| Formula | Space group | System | Method | Result | measured |
|---|---|---|---|---|---|
| InAlP2 | No. 115 | uniaxial strain ∥ [110]: -1.6% | HSE06 | calculated lowest direct band-gap energy E_dir 2.499 eV | In0.5Al0.5P (zincblende random alloy, F-43m): smallest direct gap = 2.6 eV (film, low-temperature optical absorption) |
| ScGaN2 | P3m1 | - | GW (G0W0@PBE) | calculated lowest direct band-gap energy E_dir 3.013 eV | - |
| HgAl2S4 | No. 82 | - | PBEsol | atomic volume 22.1 Å³/atom | volume = 22.07 Å³/atom (diffraction) |
| cubic Li3Sb | - | sheared by +3.6% between the [001] and [110] axes | PBEsol | lowest zone-center optical phonon frequency (negative if imaginary) 162.2 cm⁻¹ | - |